Rh3Te4(110) surface (space group C2/m, monoclinic) (7.6 Å slab) was studied in PBEsol, where its DOS near EF (about ±0.2 eV) equals 0.605 states/eV per atom.
Within r²SCAN, the (100) surface of In2Ga3Sb5 (space group Imm2) (4.4 Å film) is found to have an avg. NN distance rNN of 2.654 Å, a separation of the film's two opposite outermost atomic planes of 2.914 Å and a shortest interatomic distance of 2.608 Å.
Ir2MgSi(110) surface (space group Fm-3m, cubic) (6.3 Å slab) was studied in PBEsol, where its surface energy γ equals 1.6 J/m2.
Neutral V(Ge) (next to 4 Si) in SnSi2Ge3 (space group P3m1, trigonal) (24-atom supercell) was studied in r²SCAN, where its DOS near EF (about ±0.4 eV) equals 0.214 states/eV per atom.
La(Ta) in WTaS4 (space group P-6m2, hexagonal) (substitution level 1/4) was studied in PBE (remark: doubtful: it includes the strain energy of another functional's geometry), where its substitutional energy equals 2.6 eV.
Within PBE, Ga(Zn) in ordered Mg0.5Zn0.5SnO3 (space group R3, rhombohedral) (substitution level 1/4) is found to have a substitutional energy of 0.2 eV.
Within SevenNet-l3i5+D3(BJ) (machine-learned potential), alpha-quartz BeF2 (space group P3_121, trigonal) is found to have a volume of 11 Å³/atom. Measurements on it find a volume of 11.21 Å³/atom (100 K, diffraction).
Within PBE, HfGeN2O (space group Cc, monoclinic) (remark: without LO-TO splitting) is found to have a highest phonon wavenumber at q = 0 (without LO–TO splitting) of 855 cm⁻¹.
Within rSCAN, beta-TaNO(001) surface (space group P2_1/c, monoclinic) (10.2 Å slab) is found to have an ionization potential (IP) of 7.2 eV.
Within BLYP, neutral V(C) (site 4 of 6) in SnSi5C6 (space group P3m1, trigonal) (relative to the pure elements, supercell of 48 atoms) (remark: doubtful: it includes the strain energy of another functional's geometry) is found to have a defect formation enthalpy ΔHf of 3.9 eV.
Within PBE, Cu3AgCo(010) surface (space group Imm2, orthorhombic) (3.7 Å slab) is found to have an avg. NN distance rNN of 2.523 Å, a separation of the film's two opposite outermost atomic planes of 2.780 Å and a shortest interatomic distance of 2.483 Å.
Ta(Zr) in ordered Hf0.6Zr0.4N (space group C2/m, monoclinic) (substitution level 1/6) was studied in PBE, where its cell length a equals 5.566 Å, its lattice parameter b equals 3.214 Å, its c lattice constant equals 13.27 Å, its average bond length at the dopant site (6 nearest neighbors) equals 2.254 Å and its relative change in mean atomic volume equals -0.860 %.